Crystal  Symmetry  System  measured  Functional  Remark  Result
Ni4AlAs3  #187  -  -  LDA  -  DOS near EF (about ±0.2 eV) 0.567 states/eV per atom
BaCa3Si8  #155  -  -  PET-MAD-S 1.6 (machine-learned potential)  without LO-TO splitting  highest phonon wavenumber at q = 0 (without LO–TO splitting) 438 cm⁻¹
Fe3Al2Pb  #187  -  -  GGA-PBEsol  -  B0 127 GPa
Ni2CuIn  #139  -  -  HSE12  without LO-TO splitting  highest phonon wavenumber at q = 0 (without LO–TO splitting) 242 cm⁻¹
Rh5Cu  P4/mmm  -  -  r2SCAN+SOC  -  DOS near EF (about ±0.2 eV) 1.300 states/eV per atom
NiPtO3  R-3  -  -  CHGNet 0.3.0 (machine-learned potential)  -  average volume per atom 11 Å3/atom
SrAgCuSi2  I-4m2  -  -  r2SCAN+SOC  -  average volume per atom 19 Å3/atom
MgCd3Hg2S6  P3m1  -0.8% uniaxial strain along [11-20]  -  r²SCAN  -  strain-induced change in total energy 0.236 meV per atom; uniaxial stress (+ tensile, − compressive) -0.377 GPa
CaLaRhPt  Amm2  -  -  HSE  -  ΔHf -0.9 eV atom⁻¹
L12 Ni3Sn  #221  -0.8% uniaxial strain parallel to [001]  unstrained Ni3Sn (Pm-3m): volume 13.03 Å³/atom (diffraction)  HSE  -  average volume per atom 12 Å3/atom
HfPd2  #71  fixed TaPd2 cell  -  r²SCAN  -  lowest Γ-point phonon frequency excluding acoustic modes (imaginary reported as negative) 125.5 cm⁻¹; e-ph coupling constant 0.329; 300 K electron mean free path 10.13 nm
TiNbRu4Rh2Al4  #12  -  -  vdW-DF-cx  doubtful: it includes the strain energy of another functional's geometry  mixing energy relative to TiRu2RhAl2 and NbRu2RhAl2 in the Cmmm structure -8.214 meV per atom